DFT results

Calculations on ScNi2Si3 [I4/mmm] (+3% uniaxial strain along [100]) with DFT (PBEsol) yield a density of states within about 0.4 eV of the Fermi level of 0.491 states/eV per atom, an energy relative to the unstrained cell of 6.793 meV/atom and a uniaxial stress, positive in tension of 5.301 GPa. With TM, we obtain for TiCu3Al8 [C222] (12 GPa) a density of states within about 0.4 eV of the Fermi level of 0.373 states/eV per atom. Calculations on Pd2AuTe6 [P-31m] (P-31m ordering, 67% unlike pairs) with DFT (PBEsol) yield a density of states within about 0.4 eV of the Fermi level of 0.493 states/eV per atom. With hybrid DFT (HSE06), we obtain for Fe3B [I-42m] a density of states within about 0.4 eV of the Fermi level of 0.308 states/eV per atom, a spin polarisation near the Fermi level of -39.16 % and a largest spin moment on one atom of 3.061 μB. With DFT (r2SCAN), we obtain for Ba4Co4SiGe3 [I4mm] (biaxial ε∥ = +1%, (001) plane) a density of states within about 0.4 eV of the Fermi level of 0.717 states/eV per atom, an energy relative to the unstrained cell of 1.610 meV/atom and a mean in-plane stress, positive in tension of 0.930 GPa. Calculations on Mg2CoCu3O6 [Pm] (moments aligned ↑↑↓) with DFT (r2SCAN) yield a density of states within about 0.4 eV of the Fermi level of 0.289 states/eV per atom, a spin polarisation near the Fermi level of -5.66 % and a largest spin moment on one atom of 2.465 μB. With DFT-LDA, we obtain for SrCd6ZnAg3 [Amm2] (6 GPa) a density of states within about 0.4 eV of the Fermi level of 0.386 states/eV per atom. Calculations on Al3B4N4P3 [R3m] with rev-vdW-DF2 yield a density of states within about 0.4 eV of the Fermi level of 0.092 states/eV per atom. With DFT-LDA, we obtain for Na2FeBr4 [Cmmm] (all spins aligned parallel) a density of states within about 0.4 eV of the Fermi level of 0.565 states/eV per atom, a spin polarisation near the Fermi level of -99.95 % and a largest spin moment on one atom of 3.501 μB. Calculations on polydymite (Ni3S4) (12 GPa) with DFT-LDA yield a density of states within about 0.4 eV of the Fermi level of 0.586 states/eV per atom. Calculations on Mg2GdAg [I4/mmm] (3 GPa) with PBEsol+U yield a density of states within about 0.4 eV of the Fermi level of 0.449 states/eV per atom and a largest spin moment on one atom of 7.053 μB. Calculations on ZrTeSe [P-3m1] (fixed PdTeSe cell) with vdW-DF yield a density of states within about 0.4 eV of the Fermi level of 0.365 states/eV per atom. Calculations on BaSrZrTaO6 [P4/nmm] (+0.75% [001]/[110] shear strain) with DFT (r2SCAN) yield a density of states within about 0.4 eV of the Fermi level of 0.197 states/eV per atom, an energy relative to the unstrained cell of 0.179 meV/atom and a shear stress of 0.537 GPa. With DFT (r2SCAN), we obtain for Ba2InTe4 [P2_1/m] (under biaxial strain of +3% in the (001) plane, other dimensions fixed) a density of states within about 0.4 eV of the Fermi level of 0.101 states/eV per atom, an energy relative to the unstrained cell of 12.77 meV/atom and a mean in-plane stress, positive in tension of 1.706 GPa. Calculations on YRu4Si6 [I-42m] with rSCAN yield a density of states within about 0.4 eV of the Fermi level of 0.355 states/eV per atom. With DFT (r2SCAN), we obtain for Mo2NbSnS8 [Amm2] (-2.4% strain applied along the [001] axis) a density of states within about 0.4 eV of the Fermi level of 0.361 states/eV per atom. Calculations on Sc6TeO4 [C2/m] with hybrid DFT (HSE06) yield a density of states within about 0.4 eV of the Fermi level of 0.290 states/eV per atom. With DFT (r2SCAN), we obtain for Sr2LaFe3O9 [P-3m1] a density of states within about 0.4 eV of the Fermi level of 0.222 states/eV per atom, a spin polarisation near the Fermi level of -10.23 % and a largest spin moment on one atom of 3.495 μB. In the lab, Sr2LaFe3O9 (P-3c1) shows an ordered moment of 2.53 μB (for Fe, 5 K, neutron powder diffraction). Calculations on CoAg4Al3 [R3m] (ISPIN = 1) with DFT (PBEsol) yield a density of states within about 0.4 eV of the Fermi level of 0.466 states/eV per atom and an energy relative to the ferromagnetic start of 21.46 meV per Co atom. Calculations on Au3AgIn3Bi2 [C222_1] with hybrid DFT (HSE06) yield a density of states within about 0.4 eV of the Fermi level of 0.316 states/eV per atom. With rev-vdW-DF2, we obtain for La4Zn4Al3In [Pm] (-0.75% strain applied along the [100] axis) a density of states within about 0.4 eV of the Fermi level of 0.613 states/eV per atom. With DFT (r2SCAN), we obtain for Cu4As6N12O [I-43m] (9 GPa) (remark: doubtful: the average over energy may be far from the value at the Fermi level itself, and can even change the other way) a density of states within about 0.4 eV of the Fermi level of 0.459 states/eV per atom and a spin polarisation near the Fermi level of -56.62 %. With r2SCAN+D3(BJ), we obtain for Zr2Pt2Se5Te3 [P3m1] a density of states within about 0.4 eV of the Fermi level of 0.275 states/eV per atom. With DFT (r2SCAN), we obtain for CrPd6In [P4/mmm] (+0.5% strain applied along the [100] axis) a density of states within about 0.4 eV of the Fermi level of 0.817 states/eV per atom and a largest spin moment on one atom of 3.387 μB.